PtAgRhAl in Pmmm by DFT (PBEsol) → near-Fermi-level density of states (DOS, window half-width ≈ 0.2 eV) 0.777 states/eV per atom, ⟨v$_{F}$⟩ 3.497 10⁵ m/s
SbVSe$_{4}$, nanosheet by DFT (PBEsol) → net spin moment 0.04 Bohr magnetons per atom
ordered Sc$_{0.6}$Al$_{0.4}$N in R$\bar{3}$m, no. 166, +1.5% uniaxial strain parallel to [11$\bar{2}$0] by PET-OMat-S (machine-learned potential) → cell volume per atom 10.4 Å3/atom
In$_{5}$PAs$_{2}$Sb$_{2}$ in Cm, no. 8, -3.6% equibiaxial strain in (010) by PET-OMat-S (machine-learned potential) → E(ε) − E(0) 23.34 meV/atom, average of the two in-plane principal stresses (tension taken as positive) -3.312 GPa
Cs$_{3}$Cl$_{2}$Br in Immm, no. 71, uniaxially strained by -3.6% along [100], zero transverse strain by vdW-DF-cx → E(ε) − E(0) 4.196 meV/atom, σ$_{uniaxial}$ (tensile > 0) -0.879 GPa
BaPbTi$_{2}$O$_{6}$ (barium lead titanium oxide) in P4/mmm, no. 123, lattice parameters set to BaPbZr$_{2}$O$_{6}$ values by DFT (r2SCAN) → average nearest-neighbor distance ⟨d$_{NN}$⟩ 2.251 Å, Ti-site bond length averaged over the 6 nearest neighbours 2.092 Å
Ba$_{2}$RuNbO$_{6}$ (barium ruthenium niobium oxide) in Pmmm, no. 47 by SevenNet-0 (machine-learned potential) → Voigt–Reuss–Hill shear modulus 69.00 GPa, polycrystalline Young's modulus (Hill) 178.8 GPa, Voigt-Reuss-Hill Poisson ratio ν$_{VRH}$ 0.296, longitudinal wave velocity of the polycrystalline aggregate 5.951 km s⁻¹, polycrystalline shear wave velocity 3.204 km s⁻¹, Debye temperature derived from elastic moduli 442.4 K
Li2Sn2O5 in Ccc2 by SevenNet-l3i5 (machine-learned potential) → Voigt–Reuss–Hill shear modulus 19.27 GPa, polycrystalline Young's modulus (Hill) 50.77 GPa, Voigt-Reuss-Hill Poisson ratio ν$_{VRH}$ 0.318, longitudinal wave velocity of the polycrystalline aggregate 4.314 km s⁻¹, polycrystalline shear wave velocity 2.230 km s⁻¹, Debye temperature derived from elastic moduli 296.4 K
L12 GaPt$_{3}$, -1.5% uniaxial strain parallel to [111] by DFT (PBEsol) → lattice constant a 3.883 Å, mass per unit volume 18.59 g/cm³, average nearest-neighbor distance ⟨d$_{NN}$⟩ 2.727 Å, smallest first-neighbour distance of gallium 2.727 Å, largest Ga–ligand distance in the first coordination shell 2.764 Å, mean ε$_{trans}$ 0.484 % [experimental value: unstrained GaPt3 (γ', AuCu3 type, Pm-3m): a = 3.892 Å]
W$_{3}$CoB$_{3}$ (tungsten cobalt boride) in Cmcm, no. 63 by DFT (PBE) → cell volume per atom 10.4 Å3/atom [experimental value: volume = 10.24 Å³/atom (diffraction)]
Rb6ClBr5 in C2/m by DFT (r2SCAN) → lattice constant a 11.61 Å, b-axis length 8.197 Å, c-axis lattice parameter 9.154 Å, mass per unit volume 3.811 g/cm³, average nearest-neighbor distance ⟨d$_{NN}$⟩ 3.520 Å, lattice angle β of the conventional cell 108.5 deg
Ga$_{5}$AlN$_{6}$ (gallium aluminum nitride) in R3, no. 146, +1% uniaxial strain parallel to [0001] by PBEsol+D3(BJ) → harmonic average of the effective mass of holes over crystal directions 0.506 m0
Sc$_{3}$Co$_{2}$Ga$_{2}$P$_{4}$ (scandium cobalt gallium phosphide) in P$\bar{3}$m1, no. 164 by DFT (PBE) → cell volume per atom 17.3 Å3/atom
intermetallic CoCu in Pmm2, no. 25, -1.5% equibiaxial strain in (001) by DFT (PBE) → near-Fermi-level density of states (DOS, window half-width ≈ 0.2 eV) 1.040 states/eV per atom, spin polarisation near the Fermi level -69.42 %, maximum atom-resolved spin moment 1.538 μ_B
SiC (silicon carbide) in R$\bar{3}$m, no. 166 by DFT (PBEsol) → K$_{0}$ 199 GPa [experimental value: SiC (β, F-43m): bulk modulus = 220 GPa]
intermetallic Fe$_{3}$Co$_{10}$Pt in P3m1, no. 156, +1% equibiaxial strain in (0001) by DFT (PBEsol) → lattice constant a 2.534 Å, c-axis lattice parameter 28.16 Å, mass per unit volume 10.10 g/cm³, average nearest-neighbor distance ⟨d$_{NN}$⟩ 2.447 Å, smallest first-neighbour distance of cobalt 2.409 Å, largest Co–ligand distance in the first coordination shell 2.660 Å